Computed values

| Compound | Space group | Theory | Remark | Bulk over shear modulus | Longitudinal sound speed [km/s] | Transverse sound speed [km/s] | Mean sound speed [km/s] | Debye temperature [K] | Minimum lattice thermal conductivity [W/(m K)] | experiment |
|---|---|---|---|---|---|---|---|---|---|---|
| Y2Mn3FeGe4 | P-4m2 | DFT-r2SCAN | metallic, and in good metals electrons carry most of the heat | 1.58 | 5.07 | 2.97 | 3.30 | 377 | 0.90 | - |
| LaHfNbO6 | P-31c | DFT-r2SCAN | - | 2.51 | 5.77 | 2.94 | 3.30 | 405 | 1.1 | - |
| Ca2BiGaO6 | P21/c | DFT-r2SCAN | - | 2.04 | 6.38 | 3.47 | 3.87 | 502 | 1.4 | - |
| Mg4In7Sn | P-1 | DFT-r2SCAN | metallic, and in good metals electrons carry most of the heat | 3.95 | 3.23 | 1.41 | 1.59 | 164 | 0.40 | - |
| HfNi4Pt | F-43m | DFT-r2SCAN | metallic, and in good metals electrons carry most of the heat | 2.08 | 5.25 | 2.84 | 3.17 | 406 | 1.1 | - |
| layered perovskite Rb2MgF4 | - | DFT-r2SCAN | - | 2.06 | 4.42 | 2.40 | 2.67 | 315 | 0.80 | - |
| YAuSnS3 | Cmcm | DFT-r2SCAN | - | 2.15 | 3.71 | 1.98 | 2.22 | 228 | 0.51 | - |
| NdHO | P4/nmm | DFT-r2SCAN | - | 1.85 | 5.62 | 3.15 | 3.50 | 428 | 1.1 | - |
| sodium octafluorotantalate | C2/c | DFT-r2SCAN | - | 2.04 | 4.24 | 2.31 | 2.58 | 333 | 0.93 | - |
| BaSr2TiO5 | Immm | DFT-r2SCAN | - | 1.91 | 6.07 | 3.37 | 3.76 | 452 | 1.2 | - |
| Pd5HgP | P4/mmm | DFT-r2SCAN | metallic, and in good metals electrons carry most of the heat | 3.36 | 4.45 | 2.05 | 2.31 | 275 | 0.76 | - |
| Nb2SiTe4 | P2/m | r²SCAN+rVV10 | metallic, and in good metals electrons carry most of the heat | 1.60 | 3.33 | 1.95 | 2.16 | 217 | 0.46 | - |
| C12H10Dy2O16 | P-1 | r²SCAN+rVV10 | - | 2.10 | 5.08 | 2.74 | 3.06 | 426 | 1.3 | - |
| CoNi7Cu4 | P-3m1 | DFT-r2SCAN | metallic, and in good metals electrons carry most of the heat | 2.31 | 5.78 | 3.03 | 3.39 | 456 | 1.3 | - |
| beryllium telluride | R-3m | r²SCAN+rVV10 | - | 1.56 | 3.34 | 1.97 | 2.18 | 226 | 0.49 | - |
| BaSrCaAu2 | C2/m | DFT-r2SCAN | metallic, and in good metals electrons carry most of the heat | 2.28 | 2.69 | 1.42 | 1.58 | 143 | 0.28 | - |
| Ba3ZnRu2O9 | P-3m1 | DFT-r2SCAN | - | 2.06 | 5.96 | 3.24 | 3.61 | 456 | 1.2 | Ba3ZnRu2O9 (P63/mmc): Debye temperature 390 K (polycrystal, calorimetric, heat capacity) |
| Gd2OS2 | P2_1/c | DFT-r2SCAN | - | 2.11 | 4.81 | 2.59 | 2.89 | 317 | 0.75 | - |
| Sr2InRuO6 | P2_1/c | DFT-r2SCAN | - | 2.26 | 6.40 | 3.38 | 3.77 | 478 | 1.3 | - |
| V5Mn6Si | Cmmm | DFT-r2SCAN | metallic, and in good metals electrons carry most of the heat | 1.23 | 5.78 | 3.61 | 3.98 | 501 | 1.3 | - |
| C2H2Cl2N2PbS2 | P2_12_12_1 | r²SCAN+rVV10 | - | 1.92 | 3.04 | 1.69 | 1.88 | 218 | 0.54 | - |
| Ti5C4O | C2/m | DFT-r2SCAN | metallic, and in good metals electrons carry most of the heat | 1.33 | 10.1 | 6.19 | 6.83 | 942 | 2.7 | - |
| cesium titanium(IV) chloride | Fm-3m | r²SCAN+rVV10 | - | 1.92 | 2.85 | 1.58 | 1.76 | 170 | 0.35 | - |
| Sr2ZnSbAs | P2_1/m | r²SCAN+rVV10 | - | 1.96 | 3.57 | 1.97 | 2.19 | 209 | 0.43 | - |
| C12H8Br2CoN4 | P-1 | r²SCAN+rVV10 | - | 3.04 | 2.96 | 1.41 | 1.59 | 206 | 0.61 | - |
| NiIr2O6 | P321 | r²SCAN+U | metallic, and in good metals electrons carry most of the heat | 2.08 | 6.31 | 3.41 | 3.81 | 525 | 1.6 | - |
| Fe3Pd | Fm-3m | DFT-r2SCAN | metallic, and in good metals electrons carry most of the heat | 2.65 | 5.52 | 2.77 | 3.10 | 394 | 1.1 | - |
| RbSbO2 | C2/c | DFT-r2SCAN | - | 1.80 | 3.18 | 1.80 | 2.00 | 215 | 0.49 | - |
| Li(O2)4 | R-3m | DFT-r2SCAN | metallic, and in good metals electrons carry most of the heat | 1.73 | 4.09 | 2.34 | 2.60 | 336 | 0.92 | - |
| La4Mg3Rh2 | P2/m | DFT-r2SCAN | metallic, and in good metals electrons carry most of the heat | 2.07 | 3.51 | 1.90 | 2.12 | 208 | 0.44 | - |
| Hf2MnRh | P4/mmm | DFT-r2SCAN | metallic, and in good metals electrons carry most of the heat | 2.14 | 4.79 | 2.57 | 2.87 | 337 | 0.86 | - |
| TaSeS | R3m | r²SCAN+rVV10 | metallic, and in good metals electrons carry most of the heat | 1.58 | 3.48 | 2.04 | 2.26 | 245 | 0.55 | - |